Computed values

Hf2ZrSnO8 (hafnium zirconium tin oxide) (space group I-42m, #121) by r2SCAN => hole mass (harmonic mean over directions) 1.567 m_e
body-centered cubic V(110), 12.7 Å film by PBE => mean distance to the nearest neighbour 2.528 Å, distance between the film's outermost nuclei 10.35 Å, shortest distance between two atoms 2.500 Å
Au4In4Sn3Sb (gold indium tin antimonide) (space group Pm, #6) by SCAN => density of states within about 0.4 eV of the Fermi level 0.342 states/eV per atom
FePtSi2 (space group P21) by rev-vdW-DF2 => computed band gap 0.00 eV
Pt-Ga compound Pt3Ga7 (space group Im-3m, #229), neutral Pt self-interstitial (Pt_i), 40-atom cell by PBEsol => density of states within about 0.4 eV of the Fermi level 0.263 states/eV per atom
TiSe2 (titanium selenide), Bi incorporated on the Ti sublattice (BiTi) in a sheet, 14.3% Bi by PBEsol => height between the outermost atoms 3.223 Å, mean distance from the doped site to its 6 nearest neighbours 2.844 Å, change in area per atom 5.683 %
NaCl-type CaTe(110), 20.0 Å film by HSE06 => computed smallest direct gap 2.111 eV
β-InSe, sheet, 3 layers by revPBE+D3 => computed smallest direct gap 0.973 eV; vs measured: bulk InSe (P63/mmc): band gap = 1.34 eV (single crystal, 17 K, optical absorption edge)
CdGeAs2, (110) film, about 8 Å thick (on the ordered crystal's own axes) by PBEsol => lattice constant a 7.045 Å, lattice constant b 7.045 Å, mean distance to the nearest neighbour 2.459 Å, height between the outermost atoms 7.286 Å
SnSi4C5 (space group P3m1, #156), Bi incorporated on the Sn sublattice (BiSn), 1 in 4 by LDA (remark: doubtful) => net spin moment of the cell 0.000 μB, largest spin moment on one atom 0.000 μB
BiSbSe2Te (space group P2/m, #10) by PET-MAD-S 1.6+D3(BJ) (machine-learned potential) => bulk modulus 35 GPa; vs measured: BiSbSe2Te (alloy, R-3m): bulk modulus = 46.5 GPa (high-pressure X-ray diffraction)
chalcopyrite-type CuPN2(110), 4.6 Å film by PBE+D4 => electron affinity 4.13 eV